Simulation summary

With r2SCAN+U, we obtain for orthorhombic Ni2O3 (space group Pbcn, #60) a mean atomic volume of 9 Å3/atom.
Calculations on monoclinic Ti3C2 (space group C2/m, #12) with r2SCAN yield a mean atomic volume of 12 Å3/atom.
Calculations on hexagonal CaThAl4 (space group P6/mmm, #191) with r2SCAN yield a bulk elastic modulus of 61 GPa.
Calculations on orthorhombic SrSn (space group Cmcm, #63) with PBE yield a total magnetic moment per atom of 0.0 μ_B/atom.
With r2SCAN+rVV10, we obtain for Mg2BeSe3 (space group Cmc21) a ΔEf of -1.3 eV per atom.
With r2SCAN+U, we obtain for tetragonal Mn7O6Br2 (space group P-4m2, #115) an energy gain of noncollinear order over the lowest collinear state of 1.5 meV per magnetic atom, a stabilisation energy of non-collinear magnetic order at fixed crystal structure of 1.2 meV per magnetic atom, a noncoplanar stabilization energy relative to the most stable coplanar or collinear spin configuration of 0.0 meV per magnetic atom, an energy gain of the lowest magnetic state found (collinear or noncollinear) over the trial's own order of 1.5 meV per magnetic atom, a relative spin angle θ for the closest neighbors that are not collinear of 137 ° and a net moment per magnetic atom from an unconstrained noncollinear calculation of 0.33 Bohr magnetons.
Calculations on monoclinic LiBC2 (space group C2, #5) with r2SCAN yield a total magnetic moment per atom of 0.0 μ_B/atom.
Calculations on tetragonal CsAgH2 (space group I-42d, #122) with HSE06 yield a calculated band gap Eg of 3.5 eV.
Calculations on hexagonal Sc2ZnAl3 (space group P63/mmc, #194) with r2SCAN yield a bulk elastic modulus of 93 GPa.
Calculations on trigonal VPdP8 (space group P-31c, #163) with r2SCAN yield a bulk elastic modulus of 104 GPa.
Calculations on S8O (space group Cmc21) with r2SCAN+D4 yield a mean atomic volume of 26 Å3/atom. When S8O (Pca21) is measured, the volume is 23.66 Å³/atom (diffraction).
Calculations on rhombohedral K2Na8O5 (space group R-3m, #166) with r2SCAN+rVV10 yield a mean atomic volume of 16 Å3/atom.
Calculations on orthorhombic U5O13 (space group Pmmm, #47) with r2SCAN+U yield a bulk elastic modulus of 158 GPa.
With r2SCAN+rVV10, we obtain for rhombohedral BiGaO3 (space group R3c, #161) a crystal density of 9.09 g/cc, an E_compound − E_competing phases of 30 meV/atom and a cohesion energy of 4.55 eV per atom.
With r2SCAN+rVV10, we obtain for Cs2NiI4 (space group I4/mmm) a min(E_non-FM) − EFM of -209 meV per magnetic atom.
Calculations on monoclinic NaCr2O5 (space group C2/c, #15) with r2SCAN+U yield a mean atomic volume of 12 Å3/atom.
With r2SCAN, we obtain for tetragonal Mn2HfSb (space group I4/mmm, #139) a ΔEf of -0.1 eV per atom.
Calculations on LiBeP (space group Pnma) with LAK yield a mean atomic volume of 12 Å3/atom. Experimentally, LiBeP (P4/nmm) has a volume of 13.15 Å³/atom (diffraction).
Calculations on triclinic BiCl3 (space group P-1, #2) with r2SCAN+D4 yield a mean atomic volume of 29 Å3/atom. When BiCl3 (Pna21) is measured, the volume is 27.58 Å³/atom (diffraction).
Calculations on cubic MnNi3H (space group Pm-3m, #221) with r2SCAN yield a maximum on-site magnetic moment of 3.78 Bohr magnetons, a net magnetization of 1.30 T, a magnitude of the spin polarisation P at the Fermi energy of 54 % and a min(E_non-FM) − EFM of 58 meV per magnetic atom.
Calculations on monoclinic LiMn(O2)(PO4) (space group C2/m, #12) with r2SCAN+U yield a mean atomic volume of 11 Å3/atom.
Calculations on NaBaAs (space group Pnma) with r2SCAN+rVV10 yield an O2 uptake by weight in the first reaction step of 2.3 %.
Calculations on RbTiF4 (space group Cmcm) with r2SCAN yield a maximum on-site magnetic moment of 0.69 Bohr magnetons, a net magnetization of 0.00 T and a min(E_non-FM) − EFM of -27 meV per magnetic atom.
Calculations on Mg3Mn2Cr2Se7 (space group Immm) with r2SCAN+rVV10 yield a mean atomic volume of 20 Å3/atom.